CuInPCl in I212121, +2% biaxial strain in the (001) plane, other dimensions held | PBEsol | mean nearest-neighbour (NN) spacing 2.372 Å | min. P–1NN distance 2.214 Å | maximum first-shell bond length around phosphorus 2.495 Å
LaBiAl2O6 in P42/mcm, -1% biaxial strain in the (001) plane | r2SCAN | strain along the (001) plane normal 0.863 %
forsterite (Mg2O4Si) in Pnma, no. 62, +1.5% uniaxial strain along [100], other dimensions held | r2SCAN | hole effective mass (harmonic mean over directions) 2.214 m0 | strain energy per atom 1.242 meV/atom | uniaxial stress (tension positive) 3.051 GPa
C15 HfZn2 in Fd-3m, no. 227 | r2SCAN (remark: doubtful: the average over energy may be far from the value at the Fermi level itself, and can even change the other way) | density of states N(E) averaged over approximately EF ± 0.2 eV 1.089 states/eV per atom
monoclinic O8SiTi3 in C2/m, no. 12, on the lattice of Sn3SiO8 | r2SCAN (remark: doubtful) | conduction-band effective mass 1.14 m0
B2 MgY, started as CsCl type | MEAM (force field) | mean atomic volume 26.6 Å³/atom; vs experiment: volume 27.20 Å³/atom (diffraction)
orthorhombic Au3Cu4 in Imm2, no. 44, +1% biaxial strain in the (001) plane | EAM (force field) (remark: doubtful: it relaxed to a cell whose proportions differ from the given one's by over 8%) | strain energy per atom 1.644 meV/atom | average in-plane normal stress (+ tensile, − compressive) 1.960 GPa
orthorhombic ordered Hf0.75Ti0.25N in Cmmm, no. 65, +2% biaxial strain in the (100) plane | r2SCAN | mean atomic volume 11.4 Å³/atom
trigonal NiPtSn2 in P-3m1, no. 164 | vdW-DF | density of states N(E) averaged over approximately EF ± 0.2 eV 0.506 states/eV per atom | average vF 7.423 10⁵ m/s
orthorhombic Ag2GePbTe4 in Ama2, no. 40, -0.8% biaxial strain in the (001) plane | PBEsol (remark: doubtful: the gap is so narrow that the bands may be inverted) | hole effective mass (harmonic mean over directions) 0.158 m0
monoclinic Ga3N6Sc2Y in C2, no. 5 | PET-OMat-S+D3(BJ) (machine-learned potential) | mean atomic volume 11.0 Å³/atom
hexagonal HfTa3 in P-6m2, no. 187 | PBEsol | formation energy from the elements 0.30 eV per atom
tetragonal Ga2InP3 in I-4m2, no. 119 | r2SCAN | min. optical phonon freq. at Γ (imag. as negative) 77.34 cm^-1 | average electronic part of the relative permittivity 9.560 | n∞ (orientational average) 3.092
Sr2GaMnO5F in Pmmm | PBEsol (remark: not the ground state) | formation energy from the elements -2.47 eV per atom
monoclinic O4Sb4SeTe in C2/m, no. 12 | PBE+D3(BJ) | lattice parameter a 12.46 Å | b-axis lattice constant 3.818 Å | unit cell dimension c 7.693 Å | calculated density 7.166 g/cm3 | lattice parameter β (conventional cell) 106.4 °
cubic N4Si3 | LDA (remark: doubtful: it includes the strain energy of another functional's geometry) | formation energy from the elements -1.43 eV per atom; vs experiment: formation enthalpy -776 kJ/mol (powder, oxide melt drop solution calorimetry)
monoclinic Al6N5P in Cm, no. 8 | PBEsol | calculated energy band gap 0.55 eV
rhombohedral Mn3Na2O8V in R-3m, no. 166, at 2 GPa | PBEsol | density of states N(E) averaged over approximately EF ± 0.4 eV 0.504 states/eV per atom | spin polarization around the Fermi energy 1.02 % | largest on-site spin moment 2.651 μ_B
cubic AgCs2I6Lu in Fm-3m, no. 225 | PBE+D3 | conduction-band effective mass 0.21 m0
Ruddlesden-Popper O4Sr2Ti, +0.75% biaxial strain in the (100) plane | PET-MAD-S 1.6+D3(BJ) (machine-learned potential) | mean atomic volume 13.6 Å³/atom; vs experiment: unstrained O4Sr2Ti (I4/mmm): volume 13.58 Å³/atom (diffraction)
hexagonal Ca2H3O6P in P-62m, no. 189, +3.6% uniaxial strain along [0001], other dimensions held | LDA | calculated energy band gap 1.31 eV
trigonal AlN2W in P3m1, no. 156, +3% biaxial strain in the (0001) plane, other dimensions held | PW91 | density of states N(E) averaged over approximately EF ± 0.2 eV 0.742 states/eV per atom | average vF 2.239 10⁵ m/s
cubic F2Pb in Fm-3m, no. 225 | BLYP (remark: without LO-TO splitting) | highest optical phonon frequency at Γ 241 cm^-1; vs experiment: highest zone-centre phonon 257 cm⁻¹ (300 K, Raman scattering)
monoclinic C2Ge2Si3Sn in Cm, no. 8 | SevenNet-l3i5 (machine-learned potential) (remark: doubtful: it relaxed to a cell whose proportions differ from the given one's by over 8%) | min. optical phonon freq. at Γ (imag. as negative) 86.81 cm^-1